{"compound": "orthorhombic ditantalum pentoxide", "space_group": "Pmmn", "system": "-0.5% biaxial strain in the (100) plane", "method": "CHGNet 0.3.0+D3(BJ) (machine-learned potential)", "average volume per atom [Å^3/atom]": 13.9, "lab value": "unstrained Ta2O5 (Pmmm): volume = 12.73 Å³/atom (diffraction)"}